VLi₂Se₂ (space group I222); DFT (PBE) (remark: doubtful: it includes the strain energy of another functional's geometry); formation enthalpy -0.8 eV per atom
AlNbHf₃Si₃ (space group Pm); PET-OMAD-S (machine-learned potential); formation enthalpy -0.7 eV per atom
IrLaSi₃ (space group I4mm); DFT (PBEsol); formation enthalpy -0.9 eV per atom
YScAuGa (space group F-43m); DFT (PBEsol); formation enthalpy -0.7 eV per atom
Ir₃LaGe₂ (space group P6/mmm); r²SCAN+rVV10; formation enthalpy -0.7 eV per atom
rutile TaO2 (space group P42/mnm); DFT (r2SCAN) (remark: doubtful: it includes the strain energy of another functional's geometry); formation enthalpy -2.8 eV per atom
Pb₆NiCo₂Mn₃ (space group Cmmm); DFT (LDA) (remark: doubtful: it includes the strain energy of another functional's geometry); formation enthalpy 0.3 eV per atom
SnSi₅ (space group P3m1); WC; formation enthalpy 0.1 eV per atom
wurtzite GaN; DFT (LDA) (remark: doubtful: it includes the strain energy of another functional's geometry); formation enthalpy -0.8 eV per atom [measured: formation enthalpy -160 kJ/mol (298 K, thermochemical tables)]
ReWS₄ (space group P6̄m2); DFT (PBE) (remark: doubtful: it includes the strain energy of another functional's geometry); formation enthalpy -0.6 eV per atom
Ga₄SeTe₅ (space group R3̄m); r²SCAN+rVV10 (remark: doubtful: it includes the strain energy of another functional's geometry); formation enthalpy -0.2 eV per atom
modified-fluorite RuO₂; DFT (LDA); formation enthalpy -1.4 eV per atom [measured: RuO2 (P42/mnm): formation enthalpy -72.8 kcal/mol (298 K)]